PBE+D3(BJ) run on BiScTe3 (space group Cm) finished: volume = 31 Å³ per atom
Stillinger-Weber (force field) run on HgZn2SeTe2 (space group Imm2) finished: volume = 28 Å³ per atom
LDA run on AlBP2 (space group P-4m2) finished: volume = 15 Å³ per atom
SevenNet-0 (machine-learned potential) run on CoIr2 (space group C2/c) finished: volume = 13 Å³ per atom
PET-MAD-S 1.6 (machine-learned potential) run on GaAlSbAs (space group Pm) finished: volume = 26 Å³ per atom
PBE run on ilmenite-type cobalt titanium trioxide finished: volume = 10 Å³ per atom [measured: volume 10.27 Å³/atom (diffraction)]
PBEsol run on SnSi2 (space group P-1) finished: volume = 24 Å³ per atom
PBE+D3(BJ) run on Pt3Se4Te2 (space group P3m1) finished: volume = 21 Å³ per atom
MACE-MPA-0 (machine-learned potential) run on tetragonal LaOCl (space group P4/nmm) finished: volume = 20 Å³ per atom [measured: volume 19.47 Å³/atom (293 K, diffraction)]
PBE run on HfZr3Ni7Ge6 (space group R-3m) finished: volume = 15 Å³ per atom
MACE-MPA-0 (machine-learned potential) run on zinc-blende magnesium selenide finished: volume = 27 Å³ per atom
r2SCAN run on Si5C (space group I-4m2) finished: volume = 16 Å³ per atom
PW91 run on MgZnO2 (space group P3m1) finished: volume = 12 Å³ per atom
CHGNet 0.3.0 (machine-learned potential) run on hcp elemental cadmium (space group P6_3/mmc) finished: volume = 23 Å³ per atom [measured: volume 21.59 Å³/atom (diffraction)]
MACE-MPA-0+D3(BJ) (machine-learned potential) run on indium gallium zinc oxide (InGaZnO4) (space group R3m) finished: volume = 12 Å³ per atom
r2SCAN run on ZrTiGeSi3 (space group C2) finished: volume = 16 Å³ per atom
PBEsol run on MgHg2Te3 (space group I-4m2) finished: volume = 34 Å³ per atom
GFN1-xTB (tight binding) run on wurtzite gallium monoarsenide finished: volume = 24 Å³ per atom [measured: GaAs (F-43m): volume 22.59 Å³/atom (diffraction)]
r²SCAN+rVV10 run on Hf2Se3S (space group P-3m1) finished: volume = 25 Å³ per atom
PET-OMat-S (machine-learned potential) run on MgZnTe2 (space group P3m1) finished: volume = 32 Å³ per atom
MACE-MPA-0 (machine-learned potential) run on LaSc4InN6 (space group C2/m) finished: volume = 13 Å³ per atom
r2SCAN run on YPb3 (space group Pm-3m) finished: volume = 29 Å³ per atom [measured: volume 27.89 Å³/atom (diffraction)]
r2SCAN run on LaRhSi3 (space group I4mm) finished: volume = 18 Å³ per atom
PET-OMat-S (machine-learned potential) run on BiInS3 (space group P2_1/m) finished: volume = 26 Å³ per atom
PET-OMat-S (machine-learned potential) run on FeAlF5 (space group Immm) finished: volume = 12 Å³ per atom [measured: volume 11.71 Å³/atom (diffraction)]
PET-MAD-S 1.6+D3(BJ) (machine-learned potential) run on WMoSe4 (space group Pmma) finished: volume = 21 Å³ per atom
PET-OMAD-S (machine-learned potential) run on Al2NP (space group P3m1) finished: volume = 15 Å³ per atom
r2SCAN run on AlB2N3 (space group P3m1) finished: volume = 7 Å³ per atom
vdW-DF run on α-AgF2 (space group Pbca) finished: volume = 16 Å³ per atom [measured: volume 13.59 Å³/atom (diffraction)]
PBE+D3(BJ) run on Re3Te2Se2Br (space group P-1) finished: volume = 25 Å³ per atom
PBE run on BaSrF2Cl2 (space group Imma) finished: volume = 22 Å³ per atom
r2SCAN run on Nb6AlIr (space group Pm-3) finished: volume = 17 Å³ per atom